- Fe2PtAlC in P4/mmm, No. 123: DFT (PBEsol) (remark: without LO-TO splitting) maximum zone-center phonon frequency (no LO-TO splitting) 666 1/cm
- In4Al3P4Bi3 in R3m, No. 160: MACE-MPA-0 (machine-learned potential) (remark: without LO-TO splitting) maximum zone-center phonon frequency (no LO-TO splitting) 422 1/cm
- TiVO3 in Pm-3m, No. 221: DFT (PBEsol) (remark: not the ground state; without LO-TO splitting) maximum zone-center phonon frequency (no LO-TO splitting) 707 1/cm
- Au4Mg3 in Immm, No. 71: DFT (PBEsol) (remark: without LO-TO splitting) maximum zone-center phonon frequency (no LO-TO splitting) 288 1/cm
- NiTiO3 in Pnma, No. 62: rigid-ion Morse (force field) (remark: without LO-TO splitting) maximum zone-center phonon frequency (no LO-TO splitting) 826 1/cm [observed: NiTiO3 (R-3): highest zone-centre phonon 705 cm⁻¹ (powder, Raman spectroscopy)]
- AlSiSb in P-3m1, No. 164: MACE-MPA-0 (machine-learned potential) (remark: without LO-TO splitting) maximum zone-center phonon frequency (no LO-TO splitting) 369 1/cm
- SrTa2Nb2O11 in Cm: PET-MAD-S 1.6 (machine-learned potential) (remark: without LO-TO splitting) maximum zone-center phonon frequency (no LO-TO splitting) 967 1/cm
- Y8S3 in R-3m, No. 166: SevenNet-0 (machine-learned potential) (remark: without LO-TO splitting) maximum zone-center phonon frequency (no LO-TO splitting) 285 1/cm
- Cs2MnF2I4 in I4/mmm, No. 139: MACE-MPA-0 (machine-learned potential) (remark: without LO-TO splitting) maximum zone-center phonon frequency (no LO-TO splitting) 606 1/cm
- SiO2 in P2_1/c, No. 14, biaxially strained by -3% in the (001) plane, cell otherwise fixed: DFT (PBEsol) (remark: without LO-TO splitting) maximum zone-center phonon frequency (no LO-TO splitting) 1233 1/cm [observed: unstrained SiO2 (rutile (stishovite), P42/mnm): highest zone-centre phonon 967 cm⁻¹ (Raman scattering)]
- Li2SiSO6 in R3, No. 146: DFT (PBEsol) (remark: without LO-TO splitting) maximum zone-center phonon frequency (no LO-TO splitting) 884 1/cm
- C10H8BI2N2 in P-1, No. 2: r²SCAN+D3(BJ) (remark: without LO-TO splitting) maximum zone-center phonon frequency (no LO-TO splitting) 3211 1/cm
- Cu3InSb2 in Cmcm: PET-OMAD-S (machine-learned potential) (remark: without LO-TO splitting) maximum zone-center phonon frequency (no LO-TO splitting) 240 1/cm
- Ti8Fe3Ag in P4/mmm, No. 123: PET-OMat-S (machine-learned potential) (remark: without LO-TO splitting) maximum zone-center phonon frequency (no LO-TO splitting) 344 1/cm
- IrCu6 in C2/m: MACE-MPA-0 (machine-learned potential) (remark: without LO-TO splitting) maximum zone-center phonon frequency (no LO-TO splitting) 218 1/cm
- Mg3Zn3SeTe5 in P3m1: PET-MAD-S 1.6 (machine-learned potential) (remark: without LO-TO splitting) maximum zone-center phonon frequency (no LO-TO splitting) 309 1/cm
- Co2Pt3Ni3 in Pm, No. 6: PET-OMat-S (machine-learned potential) (remark: without LO-TO splitting) maximum zone-center phonon frequency (no LO-TO splitting) 237 1/cm
- Cd3Be2STe4 in Cm, No. 8: DFT (PBEsol) (remark: without LO-TO splitting) maximum zone-center phonon frequency (no LO-TO splitting) 539 1/cm
- YSbO4 in I4_1/amd, No. 141: DFT (PBEsol) (remark: without LO-TO splitting) maximum zone-center phonon frequency (no LO-TO splitting) 806 1/cm
- MnGaAl2 in I4/mmm, No. 139: HSE06 hybrid DFT (remark: doubtful; without LO-TO splitting) maximum zone-center phonon frequency (no LO-TO splitting) 294 1/cm
- Fe5Co3Ni6 in Cm, No. 8: PET-OMat-S (machine-learned potential) (remark: without LO-TO splitting) maximum zone-center phonon frequency (no LO-TO splitting) 289 1/cm
- monoclinic HfO2 in P2_1/c, No. 14, -2.25% (001) biaxial strain: DFT (PBEsol) (remark: without LO-TO splitting) maximum zone-center phonon frequency (no LO-TO splitting) 813 1/cm [observed: unstrained HfO2 (P21/c): highest zone-centre phonon 773 cm⁻¹ (Raman scattering)]
- LaRuMnSi2 in I-4m2, No. 119: PET-OMat-S (machine-learned potential) (remark: without LO-TO splitting) maximum zone-center phonon frequency (no LO-TO splitting) 357 1/cm
- Fe4CoGe2 in R-3m, No. 166: MACE-MPA-0 (machine-learned potential) (remark: without LO-TO splitting) maximum zone-center phonon frequency (no LO-TO splitting) 240 1/cm
- ScPt5As in P4/mmm, No. 123: DFT (PBEsol) (remark: without LO-TO splitting) maximum zone-center phonon frequency (no LO-TO splitting) 271 1/cm
- Ga2Sc4N3P3 in P3m1, No. 156: PET-MAD-S 1.6 (machine-learned potential) (remark: without LO-TO splitting) maximum zone-center phonon frequency (no LO-TO splitting) 643 1/cm
- C16H8N2 in P-1, No. 2, at p = 2 GPa: r²SCAN+D3(BJ) (remark: without LO-TO splitting) maximum zone-center phonon frequency (no LO-TO splitting) 3229 1/cm
- Ag2ZnGeS2Se2 in Fmm2, No. 42: SevenNet-l3i5 (machine-learned potential) (remark: without LO-TO splitting) maximum zone-center phonon frequency (no LO-TO splitting) 310 1/cm
- Sc4GaC2Pb in P-6m2, No. 187: PET-OMat-S (machine-learned potential) (remark: without LO-TO splitting) maximum zone-center phonon frequency (no LO-TO splitting) 510 1/cm
- Ca2Rh in Pnma, No. 62: DFT (PBEsol) (remark: without LO-TO splitting) maximum zone-center phonon frequency (no LO-TO splitting) 229 1/cm
- CaLiSb2 in I4/mmm: PET-OMAD-S (machine-learned potential) (remark: doubtful: it relaxed to a cell whose proportions differ from the given one's by over 8%; without LO-TO splitting) maximum zone-center phonon frequency (no LO-TO splitting) 346 1/cm
- MgCdPt3Si in R3m: PET-OMAD-S (machine-learned potential) (remark: without LO-TO splitting) maximum zone-center phonon frequency (no LO-TO splitting) 358 1/cm